DFT results

DFT-r2SCAN predicts that a freestanding sheet of LiInI₄O₁₂ has an ionisation energy of 7.25 eV.
DFT-PBEsol predicts that the neutral Mg(P) defect (6-fold site) in MgMn₆P₄ (P-6m2, no. 187) (33-atom supercell, elemental reference states) has a formation energy of 4.15 eV.
DFT-r2SCAN predicts that In substituting for Ga (4-fold site) in Ba2CuGa3Ge4 (C222) (1 in 9) has a substitution energy of 0.19 eV.
DFT-r2SCAN gives a neutral Ge vacancy in Ti2Ta2GeSi (P4mm) (24-atom cell, from the pure elements) a formation energy of 3.98 eV.
SOGGA predicts that Pt₉AgCu₂ (P4/mmm, no. 123) has an average DOS within approximately ±0.4 eV of the Fermi level of 0.885 states/eV per atom.
DFT (LDA) predicts that Al6AsP5 (Cm) has a calculated band gap E_g of 1.37 eV.
PET-OMAD-S (machine-learned potential) gives a (010)-oriented surface of YZr₂Ga (Cmcm, no. 63) (slab thickness = 10.3 Å) a surface energy of 0.67 J m⁻².
optB88-vdW gives Mg₄Zr₈In₁₉Pb (Cm, no. 8) an average DOS within approximately ±0.4 eV of the Fermi level of 0.458 states/eV per atom.
HSE12 predicts that Hf2Zr10AlGaSb4 (Imm2) has a calculated band gap E_g of 0.00 eV.
optB88-vdW predicts that ZrTaNb₂ (P4/mmm, no. 123) has a compression modulus of 147 GPa.
PET-MAD-S 1.6 (machine-learned potential) predicts that the neutral Fᵢ defect in BiIn₂Sb₃Te₉ (P1, no. 1) (30-atom supercell, elemental reference states) (remark: doubtful: it includes the strain energy of another functional's geometry) has a formation energy of -2.44 eV.
DFT-PBEsol gives Pt₂Ni₈Ga (C2/m, no. 12) an average volume per atom of 11.5 Å^3/atom.
DFT-PBEsol predicts that MnCu₃N (Pm-3m, no. 221) has a magnetic moment of 0.77 Bohr magnetons per atom.
DFT-r2SCAN gives the (001) surface of Ir2Ni (Pnma) (7.9 Å film) an average DOS within approximately ±0.2 eV of the Fermi level of 1.626 states/eV per atom.
BEEF-vdW gives the La(Ba) defect (next to 2 Ga and 6 Pt) in Ba₃Pt₃Ga (P-1, no. 2) (1 in every 12 substituted) an average DOS within approximately ±0.4 eV of the Fermi level of 0.480 states/eV per atom.
DFT-HSE06 gives the (11-20) surface of PdNiF2 (R-3m) (4.3 Å film) a magnetic moment of 0.50 Bohr magnetons per atom.
optB88-vdW predicts that a (100)-oriented surface of TiAl₃N₄ (I4/mmm, no. 139) (slab thickness = 6.2 Å) has a calculated band gap E_g of 0.00 eV.
DFT-r2SCAN gives a (11-20)-oriented surface of LiAgC₂ (P-6m2, no. 187) (slab thickness = 5.6 Å) an ionisation energy of 5.96 eV.
r2SCAN+D3(BJ)-ATM predicts that the Si(Ge) defect (10-fold site) in ZrTi₆Ge₄ (C2/m, no. 12) (1 in every 12 substituted) has an average DOS within approximately ±0.4 eV of the Fermi level of 0.896 states/eV per atom.
DFT-PBEsol predicts that a (001)-oriented surface of Cu₂Al (I4₁/amd, no. 141) (slab thickness = 16.7 Å) has a work function φ of 4.60 eV.
DFT-PBEsol predicts that a (100)-oriented surface of Sc₄Ru₃Co (I4/mmm, no. 139) (slab thickness = 8.9 Å) has a surface energy of 2.10 J m⁻².
DFT-PBEsol gives a (11-20)-oriented surface of SrAs (P-6m2, no. 187) (slab thickness = 12.0 Å) a surface energy of 0.85 J m⁻².
DFT-PBEsol predicts that Cu₅Al₄ (I4/mmm, no. 139) has an average volume per atom of 13.0 Å^3/atom.
DFT-r2SCAN gives triclinic CaGe₂O₅ a median energy of optical transitions of 10.60 eV.
DFT-r2SCAN predicts that the Ta(Mg) defect (3-fold site) in hexagonal magnesium boron nitride (1 in every 24 substituted) has a substitution energy of 2.73 eV.
r2SCAN+rVV10 predicts that KAsF6 (C2/m) has an average volume per atom of 14.3 Å^3/atom. When KAsF6 (R-3) is measured, the volume is 14.17 Å³/atom (291 K, diffraction).
BEEF-vdW gives Na₂PtTe₂ (Cmc2₁, no. 36) a conduction-band effective mass of 0.44 m₀.
optB88-vdW predicts that SrMg₂Rh₂ (P4/mbm, no. 127) (remark: doubtful: it includes the strain energy of another functional's geometry) has a formation enthalpy of -0.42 eV/atom.
DFT-r2SCAN gives MgSnPAs (I2₁2₁2₁, no. 24) a calculated max. energy gap near E_F of 1.365 eV and a calculated electronic gap between occupied and empty levels of 1.365 eV.
HSE06+D3(BJ) gives the neutral V(Se) defect (site 7 of 9) in ordered PtSe₁.₈Te₀.₂ (P3m1, no. 156) (45-atom supercell, elemental reference states) (remark: doubtful: it includes the strain energy of another functional's geometry) a formation energy of 2.50 eV.
HSE12 predicts that NiGaSnSiO₆ (R3, no. 146) has a magnetic moment of 0.10 Bohr magnetons per atom.
r2SCAN+D3(BJ)-ATM predicts that the Al(Zn) defect (next to 2 Br and 2 Cl) in ordered ZnCl₁.₅Br₀.₅ (Pmm2, no. 25) (1 in every 8 substituted) has a substitution energy of 1.44 eV.